Q: What does PBEsol give for Sb_P in trigonal Ga3AlPAs3 in P3m1 (1 in 4)?
A: The theoretical widest gap near the Fermi level is 0.604 eV and the theoretical gap between filled and empty levels is 0.604 eV.

Q: What does HSE06 give for hexagonal Zr6AlAs2 in P-62m?
A: The formation energy is -0.87 eV/atom.

Q: What does PBEsol give for SrRuPb2O6 in P21/c?
A: The magnetic moment is 0.17 μB/atom.

Task: estimate the HSE06 result for Cl substituting for S in Zn5SSe3Te in R3m (1 in 4).
Answer: theoretical widest gap near the Fermi level 1.216 eV and theoretical gap between filled and empty levels 0.000 eV

Q: What does PBEsol give for tetragonal SrMg2In9 in P4/mmm?
A: The density of states within about 0.4 eV of the Fermi level is 0.453 states/eV per atom.

Q: What does PBEsol give for a thin (001)-oriented layer of Au5Ag6Ga (about 12 Å thick ({110} on the underlying tetragonal axes), with In for the outermost Ag) (remark: doubtful)?
A: The density of states within about 0.2 eV of the Fermi level is 0.360 states/eV per atom.

Task: estimate the LDA result for S_Te in rhombohedral Y2BiTe in R-3m (1 in 7) (remark: doubtful: it includes the strain energy of another functional's geometry).
Answer: substitution energy -1.20 eV

Q: What does r2SCAN give for the (11-20) rhombohedral NaCd4As3 surface in R-3m (4.4 Å film)?
A: The electron affinity is 3.69 eV.

Task: estimate the r2SCAN result for the (11-20) trigonal ZrNbCGe surface in P-3m1 (6.5 Å film).
Answer: work function 3.65 eV

Q: What does GLLB-SC give for a freestanding sheet of triclinic ScPS4 in P-1 (1 layer)?
A: The electron effective mass is 1.05 m_e.

Q: What does PBEsol give for the (100) tetragonal Cs2MoOCl5 surface in I4mm (7.2 Å film)?
A: The magnetic moment is 0.11 μB/atom.

Task: estimate the r2SCAN result for the (001) orthorhombic LaCuIn2 surface in Cmcm (10.9 Å film).
Answer: density of states within about 0.2 eV of the Fermi level 0.612 states/eV per atom

Q: What does r2SCAN give for fergusonite YTaO4 in C2/c?
A: The lattice constant a is 6.995 Å, the lattice constant b is 10.97 Å and the lattice constant c is 5.066 Å.
Experiment gives YTaO4 (C2/c) b = 10.931 Å (powder X-ray diffraction, on the paper's own axes).

Task: estimate the r2SCAN+rVV10 result for monoclinic Zr6FeZn in C2/m.
Answer: density of states within about 0.4 eV of the Fermi level 0.974 states/eV per atom, spin polarisation near the Fermi level -6.61 % and largest spin moment on one atom 2.054 μB

Q: What does HSE06 give for Fe_Mo in orthorhombic V6WMo in Amm2 (1 in 4)?
A: The density of states within about 0.4 eV of the Fermi level is 0.843 states/eV per atom.

Q: What does PBEsol give for Br substituting for O (site 1 of 4) in TaVO5 in Pnma (1 in 20) (remark: doubtful)?
A: The net spin moment of the cell is 0.245 μB and the largest spin moment on one atom is 0.068 μB.

Task: estimate the PBEsol result for orthorhombic Y2GaSi2 in Immm.
Answer: bulk modulus 90 GPa

Task: estimate the PBEsol result for O_B (7-fold site) in hexagonal FeB4 in P6_3/mmc (1 in 32).
Answer: density of states within about 0.4 eV of the Fermi level 0.373 states/eV per atom and spin polarisation near the Fermi level -5.41 %

Q: What does optPBE-vdW give for triclinic Ti15Te10Br2 in P-1 (far pair) (remark: doubtful: it includes the strain energy of another functional's geometry)?
A: The interaction energy of the pair (negative for attraction) is 0.005 eV.

Task: estimate the PET-OMAD-S+D3(BJ) (machine-learned potential) result for the (010) surface of Al3BNP3 in Cm (3.5 Å film).
Answer: surface energy 0.85 J/m2

Task: estimate the HSE03 result for a thin (110)-oriented layer of TiRhAs (about 8 Å thick (on the ordered crystal's own axes), with Sb for the outermost As).
Answer: ionization potential 4.33 eV

Task: estimate the PBEsol result for Nb4AuAlC2 in P-6m2.
Answer: volume 14.5 Å³/atom

Task: estimate the r2SCAN result for B_i⁰ in hexagonal Pd7B3 in P6_3mc (40-atom cell).
Answer: largest shift of a host atom 0.085 Å

Q: What does HSE06 give for trigonal BaZrAs2O8 in P-3?
A: The theoretical widest gap near the Fermi level is 6.080 eV and the theoretical gap between filled and empty levels is 6.080 eV.